Calculated properties

monoclinic tellurium tetrachloride (No. 15) by r2SCAN, corrected for spin-orbit coupling → calculated direct band gap 3.18 eV
orthorhombic Ba5(BO3)3F (No. 62), on the r2SCAN structure by CAM-B3LYP → calculated direct band gap 8.78 eV; vs observed: optical gap = 5.3 eV (orthorhombic, Sr5(BO3)3F type, single crystal, 300 K, optical absorption)
BaNd2CuO5 (P4/mbm) by HSEsol (remark: 4f levels left out) → calculated direct band gap 3.71 eV
Lu2O3 (Ia-3) by r2SCAN0 → calculated direct band gap 6.41 eV; vs observed: band gap = 5.8 eV (cubic)
chalcopyrite silver aluminum sulfide, on the r2SCAN structure by B3LYP → calculated direct band gap 3.52 eV; vs observed: band gap = 3.13 eV (single crystal, room-temperature gap)
tetragonal lanthanum oxychloride (No. 129), on the r2SCAN structure by r2SCAN0 → calculated direct band gap 6.75 eV
tetragonal CsPb2Br5 (I4/mcm) by r2SCAN0 → calculated direct band gap 5.16 eV
orthorhombic CsYCdSe3 (No. 63), on the r2SCAN+rVV10 structure by B3LYP → calculated direct band gap 3.47 eV; vs observed: optical gap = 2.54 eV (for light along the 11.1 Å axis, at an unstated temperature, by optical absorption, on a single crystal)
cubic barium stannate (No. 221) by r2SCAN meta-GGA → calculated direct band gap 2.04 eV; vs observed: smallest direct gap = 3.1 eV (cubic perovskite, single crystal, optical transmission)
γ(H)-Bi2MoO6 by HSE06+D3 (remark: D3 may have made this false) → calculated direct band gap 3.63 eV
α-dibismuth trimolybdenum dodecaoxide, on the r2SCAN structure by G0W0 from r2SCAN, plus r2SCAN's shift by spin-orbit coupling → calculated direct band gap 4.01 eV; vs observed: band gap = 2.88 eV
monoclinic Na2CdGe2Se6 (No. 9), on the r2SCAN+rVV10 structure by G0W0 from r2SCAN → calculated direct band gap 3.04 eV